Computed values

| Crystal | Space group | System | lab value | Theory | Remark | Result |
|---|---|---|---|---|---|---|
| BC8 carbon(001) surface | - | film thickness: 6.7 Å, termination: H | bulk C (diamond, Fd-3m): smallest direct gap 7.12 eV (onset of direct absorption, natural diamond, optical absorption) | non-SCC DFTB+LJ (tight binding) | - | computed smallest valence-to-conduction band gap at the same k-point 6.528 eV |
| RuOsP4 | P21/c | - | - | GLLB-SC | - | conduction-band effective mass 0.65 mₑ |
| zinc-blende CdSe | F-43m | (110) surface, 12.9 Å film | CdSe (P63mc): electron affinity 4.95 eV (approximate value) | RPBE | - | electron affinity χ 4.18 eV |
| VMn(110) surface | Pm-3m | 12.1 Å slab | - | DFT-PBEsol | doubtful | avg. NN distance rNN 2.413 Å; slab thickness d between the centres of the outermost atoms 10.01 Å; shortest nearest-neighbor distance 2.338 Å |
| Ta2SeS4 | C2/m | - | - | vdW-DF-cx | - | density of states within about 0.4 eV of the Fermi energy 0.350 states/eV per atom; mixing enthalpy with respect to C2/m Ta2S5 and C2/m Ta2Se5 -11.42 meV per atom |
| W3MoSi8 | Immm | - | - | DFT-PBEsol | - | volume per atom 13.3 A^3/atom |
| β-nickel monoaluminide(110) surface | - | 6.1 Å slab | work function 4.81 eV (CsCl structure (B2), (110) face, photoemission low-energy cutoff) | DFT-PBEsol | - | electron work function 4.80 eV |
| Ga3AlIn8P12 | P1 | - | - | PET-OMAD-S (machine-learned potential) | - | bulk modulus B0 69 GPa |